Calculated properties

Within PBEsol, Ga3As2Sb [P3m1] is found to have a formation energy of -0.2 eV/atom.
As measured, BP (F-43m) has an electron mass of 0.67 m_e (zincblende, 300 K). Within PBE, zinc-blende BP [F-43m] is found to have an electron effective mass of 0.31 m_e.
AlIn5NAs5 [Pm] was studied in PBE+D3(BJ) (remark: doubtful: it includes the strain energy of another functional's geometry), where its formation energy equals -0.1 eV/atom.
InMnF4 [P-43m] was studied in PBEsol, where its formation energy equals -1.9 eV/atom.
FePt2Mn [Pmmm] was studied in PBEsol, where its volume equals 14 Å³/atom.
Within rev-vdW-DF2, Sn3ZrS4Se4 [P-3m1] is found to have a formation energy of -0.7 eV/atom.
When SiC (3C, F-43m) is measured, the formation enthalpy is -66.9 kJ/mol (300 K). Within vdW-DF2, 8H-SiC (remark: doubtful: it includes the strain energy of another functional's geometry) is found to have a formation energy of -0.2 eV/atom.
Y3Sc2InN6 [P2/m] (+1.5% uniaxial strain along [100], other dimensions held) was studied in PBE, where its hole mass (harmonic mean over directions) equals 0.487 m_e, its energy relative to the unstrained cell equals 2.826 meV/atom and its uniaxial stress, positive in tension equals 4.464 GPa.
LiNiP2O7 [C2] (-1.6% (100) biaxial strain) was studied in PBEsol, where its volume equals 10 Å³/atom.
Within r2SCAN+rVV10, β-AuSe [C2/m] (started as C2/m (form 1)) is found to have a density of states within about 0.2 eV of the Fermi level of 0.161 states/eV per atom.
wurtzite MgTe (-1.2% (0001) biaxial strain) was studied in PBEsol, where its strain normal to the (0001) plane equals 1.110 %.
ordered Ca0.5Ba0.5H2 [P-6m2] was studied in PBEsol, where its electron effective mass equals 0.42 m_e.
In the lab, unstrained ZrGeO4 (I41/a) shows a volume of 10.41 Å³/atom (diffraction). ZrGeO4 [I41/a] (+2.4% (110) biaxial strain) was studied in PBEsol, where its volume equals 11 Å³/atom.
CSiO4 [F-43m] was studied in MACE-MPA-0 (machine-learned potential), where its shear modulus (Hill average) equals 70.66 GPa, its Young's modulus (Hill average) equals 187.9 GPa, its elastic constant C11 equals 237.3 GPa, its elastic constant C12 equals 156.9 GPa, its elastic constant C44 equals 103.1 GPa and its Poisson's ratio (Hill average) equals 0.330.
Within rev-vdW-DF2, Pb2Cd3S4Se [Imm2] (-0.75% (001) biaxial strain) is found to have an electron effective mass of 1.18 m_e.
Within PBE+D3(BJ), VSnS4 [P2/m] (+1.5% biaxial strain in the (100) plane) is found to have a magnetic moment of 0.1 μB/atom.
NaBaCeNbO6 [F-43m] was studied in MACE-MPA-0 (machine-learned potential), where its volume equals 15 Å³/atom.
In the lab, unstrained BaHgGeSe4 (Ama2) shows a band gap of 2.49 eV (powder). Within HSE06@PBE, BaHgGeSe4 [Ama2] (under +5.4% shear between [001] and [010]) is found to have a calculated smallest direct gap of 2.200 eV.
Pb3STe2 [Cmmm] was studied in PET-OMat-S (machine-learned potential), where its highest zone-centre vibration of the computed cell equals 155.0 cm⁻¹ and its energy relative to the I4/mmm order equals 12.92 meV/atom.
Fe2CoNi [P2/m] was studied in PBE, where its density of states within about 0.2 eV of the Fermi level equals 0.936 states/eV per atom, its mean Fermi velocity equals 2.750 10⁵ m/s, its spin polarisation near the Fermi level equals -60.30 % and its largest spin moment on one atom equals 2.528 μB.
Within rVV10, WReS4 [P-6m2] (under an applied pressure of 1 GPa) is found to have a magnetic moment of 0.1 μB/atom.
In4Se3S [P3m1] was studied in rev-vdW-DF2, where its formation energy equals -0.5 eV/atom.
Ca2Fe2OS2F2 [I4/mmm] was studied in PET-OMat-S (machine-learned potential), where its shear modulus (Hill average) equals 34.89 GPa, its Young's modulus (Hill average) equals 90.15 GPa, its elastic constant C11 equals 161.7 GPa, its elastic constant C12 equals 66.11 GPa, its elastic constant C13 equals 38.04 GPa and its elastic constant C33 equals 85.68 GPa.
Within r2SCAN, ordered YIn0.5Ga0.5O3 [P-6m2] (remark: doubtful: it includes the strain energy of another functional's geometry) is found to have a formation energy of -2.9 eV/atom.
wurtzite InAs [P63mc] (-1.5% (0001) biaxial strain) was studied in revPBE, where its lowest optical phonon at the zone centre (negative if imaginary) equals 39.86 cm⁻¹.
Within PBE, VMoSe5 [I4mm] is found to have a density of 3.555 g/cm³, a mean distance to the nearest neighbour of 2.344 Å, a lattice constant a of 6.585 Å, a lattice constant c of 11.67 Å and a mean distance from the Se site to its 2 nearest neighbours of 2.387 Å.
Within PET-OMat-S (machine-learned potential), Ta2NbMoCo8 [P3m1] (+0.8% (0001) biaxial strain) is found to have a volume of 13 Å³/atom.
AlBNP [P-6m2] (+2% uniaxial strain along [11-20]) was studied in PBE0@PBE, where its calculated smallest direct gap equals 1.387 eV.
Within PBE+U, Ag5FeF8 [R-3m] is found to have a magnetic moment of 0.4 μB/atom.
Ir2NiRuAl4 [Cmmm] was studied in SevenNet-0 (machine-learned potential), where its shear modulus (Hill average) equals 42.34 GPa and its Young's modulus (Hill average) equals 118.7 GPa.
In experiments on TlCl (Pm-3m), the static permittivity is 32. rock-salt TlCl was studied in PBE, where its static dielectric constant equals 22.
Within PBEsol, ordered Hf0.75Ti0.25N [R-3m] (+3% (0001) biaxial strain) is found to have a strain normal to the (0001) plane of -2.402 %.